DFT results

1. Fe5PtNi2 (space group I4/mmm): HSEsol electronic density of states near the Fermi level (within about 0.2 eV) 0.380 states/eV per atom, spin polarisation of the electronic states near the Fermi level -47.96 %, largest single-site spin moment (m_max) 3.375 Bohr magnetons
2. L10 FePt, under an applied pressure of 2 GPa: PBEsol+SOC electronic density of states near the Fermi level (within about 0.2 eV) 0.659 states/eV per atom, largest single-site spin moment (m_max) 2.796 Bohr magnetons, maximum absolute m_orb over all atomic sites 0.061 Bohr magnetons [observed: FePt (P4/mmm): ordered moment 2.8 μB (for Fe, by neutron diffraction, on a bulk sample)]
3. Zn2InSb2 (space group I4/mmm): DFT (PBEsol) electronic density of states near the Fermi level (within about 0.2 eV) 0.346 states/eV per atom, structural energy difference relative to the P-3m1 form 37.55 meV per atom
4. 1T-TaS2: DFT-LDA electronic density of states near the Fermi level (within about 0.2 eV) 0.524 states/eV per atom, avg. Fermi velocity vF 5.116 10⁵ m/s, Hill shear modulus 50.50 GPa, polycrystalline Young's modulus (Hill) 120.7 GPa, single-crystal elastic constant C11 201.8 GPa, single-crystal elastic constant C12 38.44 GPa
5. Au3PS4 (space group I-42m): DFT (PBEsol) electronic density of states near the Fermi level (within about 0.2 eV) 0.071 states/eV per atom
6. UCu2P2 (space group P-3m1), (10-10) in-plane biaxial strain of +2.25%: DFT (PBEsol) (remark: doubtful) electronic density of states near the Fermi level (within about 0.2 eV) 0.874 states/eV per atom, largest single-site spin moment (m_max) 1.741 Bohr magnetons, ΔE vs. the undeformed cell 12.12 meV per atom [observed: unstrained UCu2P2 (P-3m1): ordered moment 2 μB (for U)]
7. LaPb (space group Pm-3m): BEEF-vdW electronic density of states near the Fermi level (within about 0.2 eV) 1.529 states/eV per atom, avg. Fermi velocity vF 3.448 10⁵ m/s
8. TaFe4Au (space group F-43m): vdW-DF-C09 electronic density of states near the Fermi level (within about 0.2 eV) 0.559 states/eV per atom, spin polarisation of the electronic states near the Fermi level -2.35 %, largest single-site spin moment (m_max) 1.685 Bohr magnetons
9. SnGe3S4 (space group Pmmm), under an applied pressure of 1.5 GPa: DFT (r2SCAN) electronic density of states near the Fermi level (within about 0.2 eV) 0.026 states/eV per atom
10. TiC (space group P63/mmc): WC electronic density of states near the Fermi level (within about 0.2 eV) 0.260 states/eV per atom, avg. Fermi velocity vF 4.306 10⁵ m/s
11. W2VSe4Te2 (space group P3m1), (0001) in-plane biaxial strain of -2%: rVV10 electronic density of states near the Fermi level (within about 0.2 eV) 0.277 states/eV per atom, spin polarisation of the electronic states near the Fermi level -38.99 %, largest single-site spin moment (m_max) 0.767 Bohr magnetons, mean in-plane stress (negative in compression) -3.127 GPa
12. In4PSb3 (space group R3m): hybrid DFT (HSE06) electronic density of states near the Fermi level (within about 0.2 eV) 0.027 states/eV per atom
13. FePd3Au (space group Cmcm): HISS electronic density of states near the Fermi level (within about 0.2 eV) 0.233 states/eV per atom, spin polarisation of the electronic states near the Fermi level -6.90 %, largest single-site spin moment (m_max) 3.712 Bohr magnetons
14. L12 Pt3Ag, +0.75% axial strain in the [111] direction: DFT (r2SCAN) (remark: doubtful) electronic density of states near the Fermi level (within about 0.2 eV) 0.892 states/eV per atom
15. Hf2Cu2SnSiAs2 (space group P-4m2): HISS electronic density of states near the Fermi level (within about 0.2 eV) 0.101 states/eV per atom
16. Mg3Sc2Co2 (space group C2/m), -0.8% uniaxial strain along [001]: DFT (r2SCAN) electronic density of states near the Fermi level (within about 0.2 eV) 0.595 states/eV per atom, ΔE vs. the undeformed cell 0.189 meV per atom, longitudinal stress in uniaxial tension (+) or compression (−) -0.424 GPa
17. Al4N2AsP (space group P3m1), at 10 GPa: MS2 electronic density of states near the Fermi level (within about 0.2 eV) 0.177 states/eV per atom
18. CoIrAgCu (space group Pmm2): r2SCAN+rVV10 electronic density of states near the Fermi level (within about 0.2 eV) 0.617 states/eV per atom, avg. Fermi velocity vF 4.516 10⁵ m/s, spin polarisation of the electronic states near the Fermi level -23.86 %, largest single-site spin moment (m_max) 2.083 Bohr magnetons
19. tetrataenite (FeNi), -2.4% axial strain in the [001] direction: DFT (PBEsol) electronic density of states near the Fermi level (within about 0.2 eV) 0.639 states/eV per atom, avg. Fermi velocity vF 4.395 10⁵ m/s, spin polarisation of the electronic states near the Fermi level -40.77 %, largest single-site spin moment (m_max) 2.569 Bohr magnetons, ΔE vs. the undeformed cell 3.758 meV per atom, longitudinal stress in uniaxial tension (+) or compression (−) -5.032 GPa [observed: unstrained Fe0.5Ni0.5 (alloy, Fm-3m): ordered moment 2.6 μB (for Fe, neutron diffraction and magnetometry)]
20. TaCr8 (space group I4/mmm), +3.38% shear, axes [100] and [001]: DFT (PBEsol) electronic density of states near the Fermi level (within about 0.2 eV) 0.622 states/eV per atom, ΔE vs. the undeformed cell 3.855 meV per atom, stress in shear 3.134 GPa
21. HfVAg (space group P4/nmm): DFT-LDA electronic density of states near the Fermi level (within about 0.2 eV) 1.022 states/eV per atom
22. Y4CuZn (space group P4/mmm), on the lattice of Y4AgZn: DFT (r2SCAN) electronic density of states near the Fermi level (within about 0.2 eV) 1.117 states/eV per atom
23. TiWMoCo (space group Imm2), -0.5% axial strain in the [010] direction: hybrid DFT (HSE06) electronic density of states near the Fermi level (within about 0.2 eV) 0.563 states/eV per atom, spin polarisation of the electronic states near the Fermi level 26.81 %, largest single-site spin moment (m_max) 1.943 Bohr magnetons
24. NiCu4Al5 (space group P3m1): DFT (PBEsol) electronic density of states near the Fermi level (within about 0.2 eV) 0.369 states/eV per atom